{"formula": "Pd", "sg": "Fm-3m", "xc": "DFT (r2SCAN)", "elastic-constant Debye temperature T_D [K]": 249.8, "lab value": "Debye temperature = 274 K (compiled low-temperature limit)"}
{"formula": "cubic Na5Li3Te4", "sg": "#215", "xc": "DFT (LDA)", "bulk modulus B_0 [GPa]": 25}
{"formula": "hexagonal NbWCo6", "sg": "#187", "xc": "DFT (PBEsol)", "remark": "without LO-TO splitting", "maximum zone-center phonon frequency (no LO-TO splitting) [cm^-1]": 312}
{"formula": "zinc-blende SnGe", "xc": "RPBE", "calculated E_gap [eV]": 0.00}
{"formula": "cubic trilithium antimonide", "case": "uniaxial strain ∥ [110]: +0.8%", "xc": "DFT (PBEsol)", "D_calc [g/cm3]": 3.445, "mean distance to the closest neighbouring atom [Å]": 2.811, "shortest bond length from Sb to its first coordination sphere [Å]": 2.810, "longest Sb–X distance (X = first-shell neighbor) [Å]": 2.821, "avg. transverse strain ε_T [%]": -0.147, "lab value": "unstrained Li3Sb (β, BiF3 type, Fm-3m): density = 3.34 g/cm³ (X-ray density)"}
{"formula": "trigonal CaMg2Sb2", "sg": "#164", "xc": "DFT (PBEsol)", "harmonic average of the effective mass of holes over crystal directions [m_e]": 0.207}
{"formula": "tetragonal In2BP2As", "sg": "#119", "xc": "DFT (PBEsol)", "bulk modulus B_0 [GPa]": 80}
{"formula": "zinc-blende InP", "sg": "F-43m", "xc": "PET-OMat-S (machine-learned potential)", "average lattice thermal conductivity at room temperature [W/mK]": 66.31, "lattice thermal conductivity (κ_xx + κ_yy + κ_zz)/3 at room temperature with one isotope per element [W/mK]": 66.94, "lab value": "thermal conductivity = 68 W/(m K) (cubic, 300 K)"}
{"formula": "WC-type zirconium monosulfide", "xc": "DFT (PBEsol)", "average volume per atom [A^3/atom]": 17.3, "lab value": "ZrS (P4/nmm): volume = 19.88 Å³/atom (diffraction)"}
{"formula": "hexagonal lithium borocarbide", "sg": "#194", "case": "uniaxial strain ∥ [1-100]: +1%", "xc": "DFT (PBEsol)", "avg. transverse strain ε_T [%]": -0.065}
{"formula": "zinc-blende gallium monoarsenide", "sg": "#216", "case": "(111) plane strained biaxially by -4.5%", "xc": "DFT (PBEsol)", "harmonic average of the effective mass of holes over crystal directions [m_e]": 0.093, "shear modulus (VRH average) [GPa]": 44.60, "Hill-averaged Young's modulus [GPa]": 115.4, "strain energy per atom [meV/atom]": 52.59, "mean biaxial stress (tension positive) [GPa]": -8.576, "lab value": "unstrained GaAs (F-43m): hole mass = 0.5 m_e (298 K), shear modulus = 46.6 GPa; unstrained GaAs (zincblende, F-43m): Young's modulus = 120.4 GPa (isotropic polycrystal average)"}
{"formula": "trigonal BAlP2", "sg": "#156", "xc": "DFT (PBEsol)", "D_calc [g/cm3]": 2.625, "mean distance to the closest neighbouring atom [Å]": 2.080, "lattice parameter a [Å]": 3.488, "c lattice constant [Å]": 5.988, "average B-site bond length (4 nearest neighbors) [Å]": 2.072}